Within PBE, Hg4Te3Se in P-43m (remark: doubtful) is found to have a Hill-averaged shear modulus G$_{H}$ of 10.48 GPa, a Young's modulus (Voigt–Reuss–Hill average) of 28.65 GPa, a C11 of 43.56 GPa, a C12 of 31.89 GPa, a C44 of 15.51 GPa and an isotropic Poisson ratio (VRH) of 0.366.
In$_{4}$PAs$_{2}$Sb in Pm, no. 6 was studied in PBE (remark: doubtful), where its Hill-averaged shear modulus G$_{H}$ equals 24.33 GPa, its Young's modulus (Voigt–Reuss–Hill average) equals 62.24 GPa, its isotropic Poisson ratio (VRH) equals 0.279, its Vickers hardness predicted by an empirical model equals 3.674 GPa, its longitudinal sound velocity v$_{l}$ (polycrystalline) equals 3.907 km s⁻¹ and its v$_{t}$ (polycrystal) equals 2.163 km s⁻¹.
SiGe in R-3m was studied in PBE, where its Hill-averaged shear modulus G$_{H}$ equals 55.73 GPa, its Young's modulus (Voigt–Reuss–Hill average) equals 133.6 GPa, its C11 equals 155.6 GPa, its C12 equals 37.48 GPa and its C13 equals 28.85 GPa.
Within MACE-MPA-0 (machine-learned potential), Ba$_{2}$BiNbO$_{6}$ in Fm$\bar{3}$m, no. 225 is found to have a Hill-averaged shear modulus G$_{H}$ of 43.77 GPa, a Young's modulus (Voigt–Reuss–Hill average) of 118.2 GPa, a C11 of 236.2 GPa, a C12 of 78.48 GPa, a C44 of 28.87 GPa and an isotropic Poisson ratio (VRH) of 0.350.
Within SevenNet-0 (machine-learned potential), AgAl in R$\bar{3}$m, no. 166 is found to have a Hill-averaged shear modulus G$_{H}$ of 16.69 GPa, a Young's modulus (Voigt–Reuss–Hill average) of 47.32 GPa, a C11 of 101.1 GPa, a C12 of 83.35 GPa, a C13 of 85.46 GPa and a C33 of 181.9 GPa.
NbSiC$_{2}$ in P3m1, no. 156 (P3m1 site ordering, fraction of unlike pairs = 38%) was studied in PET-OMAD-S (machine-learned potential), where its Hill-averaged shear modulus G$_{H}$ equals 68.33 GPa, its Young's modulus (Voigt–Reuss–Hill average) equals 183.5 GPa, its highest Gamma-point phonon wavenumber of the calculated cell equals 777.0 cm-1, its ΔE relative to the P63mc configuration equals -28.10 meV atom⁻¹, its isotropic Poisson ratio (VRH) equals 0.343 and its longitudinal sound velocity v$_{l}$ (polycrystalline) equals 7.609 km s⁻¹.
Ba2SnZrO6 in P4/mmm was studied in SevenNet-l3i5 (machine-learned potential), where its Hill-averaged shear modulus G$_{H}$ equals 89.26 GPa, its Young's modulus (Voigt–Reuss–Hill average) equals 222.3 GPa, its C11 equals 274.2 GPa, its C12 equals 77.68 GPa, its C13 equals 81.65 GPa and its C33 equals 278.9 GPa.
Within PET-OMat-S (machine-learned potential), δ-niobium nitride is found to have a Hill-averaged shear modulus G$_{H}$ of 69.32 GPa, a Young's modulus (Voigt–Reuss–Hill average) of 191.5 GPa, a C11 of 546.9 GPa, a C12 of 130.0 GPa and a C44 of 25.82 GPa. When it is measured, the shear modulus is 165 GPa (Voigt average of elastic constants measured by neutron scattering), the Young's modulus is 360 GPa (cubic, 298 K), the C11 is 608 GPa (295 K, neutron scattering), the C12 is 134 GPa (295 K, neutron scattering) and the C44 is 117 GPa (295 K, neutron scattering).
BN in F-43m was studied in rev-vdW-DF2, where its Hill-averaged shear modulus G$_{H}$ equals 386.0 GPa, its Young's modulus (Voigt–Reuss–Hill average) equals 864.2 GPa, its relative energy E$_{rel}$ (reference: P$\bar{6}$m2 structure) equals -5.07 meV atom⁻¹, its isotropic Poisson ratio (VRH) equals 0.119 and its Vickers hardness predicted by an empirical model equals 58.29 GPa. In experiments on it, the shear modulus is 405 GPa (cubic, polycrystal, 298 K), the Young's modulus is 850 GPa (cubic, ceramic, 298 K), the Poisson's ratio is 0.121 (cubic, 298 K, isotropic aggregate average from single-crystal elastic constants) and the Knoop hardness is 47 GPa (cubic, HK0.1 load).
Within PET-OMAD-S (machine-learned potential), rocksalt hafnium nitride is found to have a Hill-averaged shear modulus G$_{H}$ of 159.6 GPa, a Young's modulus (Voigt–Reuss–Hill average) of 398.4 GPa, a relative energy E$_{rel}$ (reference: P63/mmc structure) of -28.30 meV atom⁻¹, an isotropic Poisson ratio (VRH) of 0.248, a longitudinal sound velocity v$_{l}$ (polycrystalline) of 5.822 km s⁻¹ and a v$_{t}$ (polycrystal) of 3.369 km s⁻¹. In the lab, HfN (Fm-3m) shows a shear modulus of 141 GPa (isotropic average), a Young's modulus of 530 GPa (fcc) and a Poisson's ratio of 0.25 (cubic).
Within MACE-MPA-0 (machine-learned potential), Sc$_{4}$HfGeSi$_{2}$O$_{14}$ in Cm, no. 8 is found to have a Hill-averaged shear modulus G$_{H}$ of 46.91 GPa, a Young's modulus (Voigt–Reuss–Hill average) of 125.1 GPa, an isotropic Poisson ratio (VRH) of 0.334, a longitudinal sound velocity v$_{l}$ (polycrystalline) of 6.707 km s⁻¹, a v$_{t}$ (polycrystal) of 3.350 km s⁻¹ and a Θ$_{D}$ (elastic) of 477.9 K.
Within PBEsol, indium nitride (InN) (remark: doubtful) is found to have a Hill-averaged shear modulus G$_{H}$ of 53.07 GPa, a Young's modulus (Voigt–Reuss–Hill average) of 140.8 GPa, a C11 of 213.0 GPa, a C12 of 107.7 GPa, a C13 of 88.36 GPa and a C33 of 221.7 GPa. As measured, it has a C12 of 104 GPa (wurtzite, 300 K). As measured, InN (P63mc) has a C11 of 225 GPa (film, grazing-incidence inelastic x-ray scattering), a C13 of 108 GPa (film, grazing-incidence inelastic x-ray scattering) and a C33 of 265 GPa (film, grazing-incidence inelastic x-ray scattering).
InAl$_{2}$NP$_{2}$ in I$\bar{4}$m2, no. 119 was studied in LDA, where its Hill-averaged shear modulus G$_{H}$ equals 47.24 GPa, its Young's modulus (Voigt–Reuss–Hill average) equals 122.6 GPa, its C11 equals 183.4 GPa, its C12 equals 65.61 GPa and its C13 equals 78.38 GPa.
tin diselenide (SnSe$_{2}$) in I$\bar{4}$2d, no. 122 (constrained to the GeSe$_{2}$ lattice) was studied in PBE, where its Hill-averaged shear modulus G$_{H}$ equals 7.14 GPa, its Young's modulus (Voigt–Reuss–Hill average) equals 19.27 GPa, its C11 equals 37.58 GPa, its C12 equals 6.20 GPa and its C13 equals 24.35 GPa.
Within PET-MAD-S 1.6 (machine-learned potential), Cs2SnGeI6 in P4/mmm is found to have a Hill-averaged shear modulus G$_{H}$ of 9.39 GPa, a Young's modulus (Voigt–Reuss–Hill average) of 23.75 GPa, a C11 of 38.08 GPa, a C12 of 5.75 GPa, a C13 of 6.17 GPa and a C33 of 38.54 GPa.
Within PBEsol, InAlSe3 in R-3 is found to have a Hill-averaged shear modulus G$_{H}$ of 25.19 GPa, a Young's modulus (Voigt–Reuss–Hill average) of 67.60 GPa, a C11 of 117.6 GPa, a C12 of 59.93 GPa, a C13 of 43.53 GPa and a C33 of 113.4 GPa.
Within PET-OMAD-S (machine-learned potential), ZnPb$_{2}$ in I4/mcm, no. 140 is found to have a Hill-averaged shear modulus G$_{H}$ of 11.72 GPa, a Young's modulus (Voigt–Reuss–Hill average) of 32.52 GPa, a C11 of 60.41 GPa, a C12 of 41.96 GPa, a C13 of 42.23 GPa and a C33 of 57.42 GPa.
Within PET-OMAD-S (machine-learned potential), Cd$_{2}$HgSe$_{3}$ in P3m1, no. 156 is found to have a Hill-averaged shear modulus G$_{H}$ of 14.14 GPa, a Young's modulus (Voigt–Reuss–Hill average) of 38.83 GPa, a C11 of 75.15 GPa, a C12 of 41.52 GPa, a C13 of 36.51 GPa and a C33 of 78.21 GPa.
Within PBEsol, CuPt-ordered InGaAs$_{2}$ (remark: doubtful) is found to have a Hill-averaged shear modulus G$_{H}$ of 30.96 GPa, a Young's modulus (Voigt–Reuss–Hill average) of 79.24 GPa, a C11 of 104.0 GPa, a C12 of 40.39 GPa, a C13 of 32.69 GPa and a C33 of 120.3 GPa.
Within PBE, In$_{2}$PAs in R3m, no. 160 is found to have a Hill-averaged shear modulus G$_{H}$ of 27.30 GPa, a Young's modulus (Voigt–Reuss–Hill average) of 69.99 GPa, a C11 of 94.93 GPa, a C12 of 36.46 GPa, a C13 of 28.80 GPa and a C33 of 103.6 GPa.
VMoAs$_{2}$ in P$\bar{6}$m2, no. 187 was studied in MACE-MPA-0 (machine-learned potential), where its Hill-averaged shear modulus G$_{H}$ equals 48.55 GPa, its Young's modulus (Voigt–Reuss–Hill average) equals 130.7 GPa, its C11 equals 204.4 GPa, its C12 equals 77.91 GPa, its C13 equals 123.3 GPa and its C33 equals 231.3 GPa.
GeSi$_{3}$O$_{8}$ in C2, no. 5 was studied in PET-OMat-S (machine-learned potential), where its Hill-averaged shear modulus G$_{H}$ equals 34.33 GPa, its Young's modulus (Voigt–Reuss–Hill average) equals 60.38 GPa, its isotropic Poisson ratio (VRH) equals -0.120, its longitudinal sound velocity v$_{l}$ (polycrystalline) equals 4.910 km s⁻¹, its v$_{t}$ (polycrystal) equals 3.654 km s⁻¹ and its Θ$_{D}$ (elastic) equals 470.9 K.
Within Stillinger-Weber (force field), Hg$_{3}$S$_{2}$Se in P3m1, no. 156 is found to have a Hill-averaged shear modulus G$_{H}$ of 22.19 GPa, a Young's modulus (Voigt–Reuss–Hill average) of 59.51 GPa, a C11 of 95.06 GPa, a C12 of 48.01 GPa, a C13 of 44.28 GPa and a C33 of 97.93 GPa.
Within PET-OMat-S (machine-learned potential), Cu2Tl2SSe3 in C2 is found to have a Hill-averaged shear modulus G$_{H}$ of 17.97 GPa and a Young's modulus (Voigt–Reuss–Hill average) of 48.08 GPa.